Computed values

Calculations on Hf4S7Se (Cm) with rVV10 yield a volume of 23.1 Å³ per atom.
Calculations on WMoRuCo5 (Amm2) with PET-OMat-S (machine-learned potential) yield a volume of 12.0 Å³ per atom.
Calculations on CuRu2PtZn (C2/c) with HSE yield a volume of 13.7 Å³ per atom.
Calculations on MgHgZn2TeSe3 (P1) with HSE yield a volume of 26.9 Å³ per atom.
With SevenNet-l3i5 (machine-learned potential), we obtain for Pd2AuAgSn4 (P-3m1) a volume of 22.3 Å³ per atom.
Calculations on Au4Ag2Li3 (C2/m) with PET-OMAD-S (machine-learned potential) yield a volume of 15.8 Å³ per atom.
Experiment gives SnS (Pnma) a volume of 24.54 Å³/atom (diffraction). Calculations on SnS (I4/m) with GGA-PBEsol yield a volume of 28.6 Å³ per atom.
When Cu (Fm-3m) is measured, the volume is 11.81 Å³/atom (diffraction). Calculations on 9R Cu with GGA-PBEsol yield a volume of 11.3 Å³ per atom.